DFT results

copper gallium sulfide [#156] by PET-MAD-S 1.6 (machine-learned potential) => cell volume per atom 18.8 Å^3/atom [experiment: CuGaS2 (I-42d): volume 18.75 Å³/atom (diffraction)]
In₂AlP₂As [#156] by SevenNet-0 (machine-learned potential) => cell volume per atom 25.5 Å^3/atom